Formula  Symmetry  Case  Method  Remark  Result  experiment
MgTi4O8  R-3m  -  r2SCAN meta-GGA  -  DOS near E$_F$ (about ±0.4 eV) 0.321 states/eV per atom  -
HfSSe  P-3m1  at 2 GPa  PBE+D3(BJ)  without LO-TO splitting  highest phonon wavenumber at q = 0 (without LO–TO splitting) 327 cm-1  -
monoclinic indium digermanate  -  -  DFT (PBE)  doubtful: it includes the strain energy of another functional's geometry  ΔE$_f$ -1.6 eV/atom  -
GaAl2PAs2  P3m1  -1% biaxial strain in the (0001) plane  DFT (PBEsol)  -  computed band gap E$_g$ 1.1 eV  -
monoclinic H$_2$INNa$_2$  Pm  -  DFT (PBE)  -  average N-site bond length (first coordination sphere) 1.034 Å  -
rock-salt lead monoselenide  Fm$\bar{3}$m  -  PET-OMAD-S (machine-learned potential)  -  volume per atom 28 Å^3/atom  volume = 28.71 Å³/atom (diffraction)
As (arsenic)  -  sheet, +3% uniaxial strain in its plane, at right angles to a shortest lattice vector, other dimensions held  revTPSS  doubtful  electron effective mass 0.40 m_e  -
NbBi  I41md  -0.8% biaxial strain in the (001) plane  DFT (PBE)  -  (001) out-of-plane strain 0.918 %  -
cubic ordered Cd$_{0.25}$Zn$_{0.75}$Te  P$\bar{4}$3m  -  DFT-LDA  -  hole conductivity effective mass (directional harmonic mean) 0.160 m_e  -
TaAg  Cmmm  -  DFT (PBEsol)  -  ΔE$_f$ 0.3 eV/atom  -
monoclinic CuI$_4$Sb  P2/m  -  DFT (PBE)  -  computed E$_g$^dir 0.497 eV  -
trigonal Mo$_5$N$_6$Ru  P$\bar{3}$m1  -  DFT (PBE)  -  DOS near E$_F$ (about ±0.4 eV) 0.610 states/eV per atom  -
trigonal ordered HfSe$_{0.5}$Te$_{1.5}$  P3m1  on the lattice of Mo2SeTe3  r2SCAN+rVV10  -  DOS near E$_F$ (about ±0.2 eV) 0.687 states/eV per atom  -
monoclinic GeO$_7$Sc$_2$Si  Cm  -  SevenNet-l3i5 (machine-learned potential)  -  volume per atom 12 Å^3/atom  -
rock-salt ZrC  Fm-3m  -  DFT (PBE)  -  DOS near E$_F$ (about ±0.2 eV) 0.154 states/eV per atom; average electron speed at the Fermi level 5.639 10⁵ m/s  -
rhombohedral CHf$_2$N$_3$Ti$_2$  R3m  -1% biaxial strain in the (0001) plane  AM05  -  DOS near E$_F$ (about ±0.2 eV) 0.349 states/eV per atom  -